First-principles data

Bi2Se2Te (space group Immm) by GAM -> atomic volume 38.2 A^3/atom; vs experiment: Bi2Se2Te (R-3m): volume = 29.43 Å³/atom (diffraction)
In7N2P4As (space group R3m) by r2SCAN+D4 -> atomic volume 22.8 A^3/atom
Al2Ga4SbAs5 (space group C2) by HISS -> computed bandgap 0.00 eV
LuTi2Ga4 (space group I4/mmm), +3.6% uniaxial strain along [001] by PBEsol -> lowest zone-centre optic mode frequency (negative when imaginary) 65.35 1/cm
In2MgTe4 (space group P-42m) by LMBJ -> computed Eg (direct) 1.486 eV
Be2CdS2Se (space group Imm2) by PBEsol+U -> atomic volume 17.9 A^3/atom
CoPt7Ge2 (space group Cm) by r2SCAN (remark: without LO-TO splitting) -> highest-frequency Γ mode without LO–TO splitting 265 1/cm
RhNaK2H6 (space group P-3m1) by PBEsol -> conduction-band effective mass 0.78 m0
Ga2AuSc3 (space group P4/mmm) by r2SCAN -> theoretical density 6.875 g/cm³, avg. NN distance rNN 2.907 Å, lattice parameter a 3.382 Å, length of lattice vector c 9.951 Å, mean Au-site bond distance (CN = 8) 2.918 Å
Pb3ZnMg2Se3Te3 (space group P31m) by PBEsol -> shear sound speed (polycrystalline) 1.513 km/s, Debye temperature (elastic) 162.7 K
wurtzite BN, under uniaxial strain of -3% in the [11-20] direction by PET-OMat-S (machine-learned potential) -> atomic volume 5.8 A^3/atom; vs experiment: unstrained BN (F-43m): volume = 5.91 Å³/atom (diffraction)
GaNi2Y (space group R-3m) by r2SCAN -> bulk resistivity × MFP, basal plane 7.551 10⁻¹⁶ Ω m², ρ0λ along c 14.19 10⁻¹⁶ Ω m²